Calculated properties

SnBiSe3 in R-3, -0.8% biaxial strain in the (0001) plane | PBEsol+D3 (remark: doubtful: the gap is so narrow that the bands may be crossed or inverted) | calculated E_gap 0.09 eV
copper gallium antimonide (Cu₃Ga₂Sb) in P4/mmm, No. 123 | DFT (r2SCAN) | calculated E_gap 0.00 eV
BiAgSiSe₄ in I4̄, No. 82 | hybrid DFT (HSE06) | calculated E_gap 1.55 eV
rubidium yttrium indium bromide (RbYIn₂Br₆) in R3, No. 146, -1.6% equibiaxial strain in (101̄0) | revPBE0 | calculated E_gap 4.87 eV
BeMg3S2Se2 in R3m, -1.5% biaxial strain in the (10-10) plane | M05 | calculated E_gap 4.85 eV
intermetallic BaMg₂LaNi in P4/mmm, No. 123 | N12-SX | calculated E_gap 0.00 eV
ZrPt2S4Te2 in C2/m | hybrid DFT (HSE06) | calculated E_gap 0.57 eV
URbO₃Cl in P2₁/m, No. 11, +1% [100] uniaxial strain | hybrid DFT (HSE06) | calculated E_gap 3.83 eV
thallium ruthenium chromium oxide (TlRuCrO₆) in P3̄1m, No. 162 | DFT-PBEsol | calculated E_gap 0.00 eV
Pb₃Sn₃STe₅ in Cm, No. 8 | M05-2X (remark: doubtful) | calculated E_gap 2.12 eV
intermetallic MoPtAu in Cmmm, No. 65, using the MoPdPt cell parameters | DFT (r2SCAN) | calculated E_gap 0.00 eV
monoclinic yttria in C2/m, No. 12, (010) in-plane biaxial strain of +4.5%, no out-of-plane cell relaxation | evGW0@PBEsol | calculated E_gap 5.58 eV; vs observed: unstrained Y2O3 (bixbyite, Ia-3): band gap 5.5 eV
intermetallic Co₃CuIn₄ in P3m1, No. 156 | hybrid DFT (HSE06) | calculated E_gap 0.00 eV
C30H18 in C2/c, at 2 GPa | HSE06+D3 | calculated E_gap 1.63 eV
cubic perovskite NiAgF₃ | PBEsol+U | calculated E_gap 1.76 eV
strontium tantalum hydride (SrTaH₇) in P2₁/m, No. 11 | DFT (LDA) | calculated E_gap 1.29 eV